zircon-type VDyO$_{4}$ | revPBE+D3 | isotropic shear modulus: 49.7 GPa | isotropic Young's modulus: 133 GPa | isotropic Poisson's ratio: 0.336 | elastic constant C11: 250 GPa | elastic constant C12: 47.4 GPa | elastic constant C13: 83.4 GPa; vs experimental value: C11 = 242 GPa, C12 = 50 GPa (tetragonal I4_1/amd, 298 K, Brillouin scattering)
NaI (space group Fm-3m) | HSE06+D3 | isotropic shear modulus: 12.0 GPa | isotropic Young's modulus: 30.2 GPa | isotropic Poisson's ratio: 0.258 | elastic constant C11: 47.5 GPa | elastic constant C12: 7.5 GPa | elastic constant C13: 7.5 GPa; vs experimental value: shear modulus = 8.5 GPa (polycrystal, 298 K), Young's modulus = 22 GPa, Poisson's ratio = 0.27 (cubic, 293 K, polycrystal average from single-crystal data), C11 = 30.3 GPa (295 K), C12 = 9.12 GPa (cubic, single crystal)